Calculated properties

When VTiGe (space group Ima2) is calculated with r2SCAN, the electron-phonon coupling constant λ is 0.396 and the electrons' mean free path at 300 K is 3.180 nm.
We ran r2SCAN on ordered ZnS₀.₄Se₀.₆ (space group Imm2) ([010] axis strained uniaxially by +1.2%) and found that its volume is 22 Å³/atom.
We ran AK13 on LuYRbF₇ (space group Amm2) and found that its mean electronic relative permittivity is 2.027 and its long-wavelength refractive index (mean over directions) is 1.424.
We ran RS-DDH on ordered Cs₀.₅Rb₀.₅BiS₂ (space group C2) ([100]–[010] shear strain: +3.6%) and found that its theoretical band gap is 3.2 eV.
We ran GAM on TaNbAs4 (space group Cm) and found that its bulk modulus is 107 GPa.
When GaAg₂Sc (space group P4/mmm) (same cell size and shape as ScPd₂Ga) is calculated with rev-vdW-DF2, the theoretical band gap is 0.0 eV.
When LiKS (space group P6̄m2) is calculated with optPBE-vdW, the electron effective mass is 0.35 m_e.
When YSi₂NbO₈ (space group I4̄m2) (same cell size and shape as LaSi₂NbO₈) is calculated with HSE06, the theoretical band gap is 3.8 eV.
We ran r2SCAN on CaLa2Ga3 (space group P4/mmm) (+2.4% uniaxial strain along [001]) (remark: doubtful) and found that its energy relative to the unstrained cell is 2.080 meV/atom.
We ran SevenNet-0 (machine-learned potential) on CoNi2Ga3 (space group P4/mmm) (at 6 GPa) and found that its volume is 12 Å³/atom.
We ran GLLB-SC on NBrCl (space group P1̄) (+0.8% isotropic strain within the (100) plane) and found that its theoretical smallest direct gap is 3.531 eV.
We ran vdW-DF-cx on CuCaBa (space group P4/nmm) (same cell size and shape as BaCaZn) and found that its density of states within about 0.2 eV of the Fermi level is 1.018 states/eV per atom.
We ran HSE06 on Ga4CO4 (space group I-4) and found that its theoretical smallest direct gap is 3.475 eV.
We ran PBEsol on Cu₆ZnSi (space group P6̄m2) (remark: without LO-TO splitting) and found that its highest zone-center phonon is 283 cm-1.
When Ru₃Sb (space group P6₃/mmc) is calculated with PBEsol+DMFT, the largest lasting moment of a d shell in the paramagnet is 0.270 μB, the largest instantaneous moment of a d shell is 1.550 μB and the mass enhancement of the quasiparticles is 1.336.
When Mg3Zn2Se5 (space group I-4m2) is calculated with M05-2X, the theoretical smallest direct gap is 5.227 eV.
We ran r2SCAN on AlGa₅As₄Sb₂ (space group P3m1) (remark: without LO-TO splitting) and found that its highest zone-center phonon is 336 cm-1.
We ran r2SCAN on SnPb₂S₂Te (space group P3m1) and found that its formation energy is -0.5 eV/atom.
When CrB-type VB (space group Cmcm) ([010] axis strained uniaxially by -2.4%) is calculated with PBEsol, the lowest optical phonon at the zone centre (negative if imaginary) is 287.9 cm⁻¹.
We ran PBEsol on WZr₃ (space group Immm) (same cell size and shape as Ta₃W) and found that its electron-phonon coupling constant λ is 1.268 and its electrons' mean free path at 300 K is 2.183 nm.
We ran PET-OMAD-S (machine-learned potential) on MgInAlSeS3 (space group P1) and found that its bulk modulus is 35 GPa.
We ran HSE06 on In3Al2P4Sb (space group Imm2) (-1.6% uniaxial strain along [100]) and found that its longest distance from In to its first shell of neighbours is 2.745 Å and its mean transverse strain is 0.416 %.
We ran OFR2 on ZrSi2-type HfGe₂ and found that its volume is 17 Å³/atom. Experimentally, it has a volume of 18.03 Å³/atom (diffraction).
We ran HSE06 on MgCu₂I₄ (space group I4̄2m) and found that its theoretical band gap is 3.3 eV.
We ran r2SCAN+rVV10 on Na2AgCl3 (space group Immm) (+1% biaxial strain in the (001) plane) and found that its volume is 21 Å³/atom.
When ordered Na₀.₅Li₀.₅BeP (space group P3̄m1) is calculated with TASK, the theoretical smallest direct gap is 3.197 eV.
We ran r2SCAN on NaICl₂ (space group C2/c) (+2% isotropic strain within the (001) plane) and found that its volume is 31 Å³/atom.
When Cs2AsOF5 (space group I4mm) is calculated with PBEsol, the volume is 20 Å³/atom.
We ran HISS on α-SnS and found that its theoretical smallest direct gap is 1.958 eV. As measured, it has a smallest direct gap of 1.3 eV (orthorhombic, approximate).
When YbCo2 (space group I41/amd) is calculated with HISS, the magnetic moment is 1.0 μB/atom.
When ordered Al₀.₅Ga₀.₅PO₄ (space group C2) is calculated with r2SCAN, the mean distance from Ga to its 4 nearest neighbours is 1.822 Å and the mean distance from Al to its 4 nearest neighbours is 1.738 Å.
We ran PBEsol on ordered In₀.₈Al₀.₂As₀.₂P₀.₈ (space group R3m) and found that its formation energy is -0.3 eV/atom.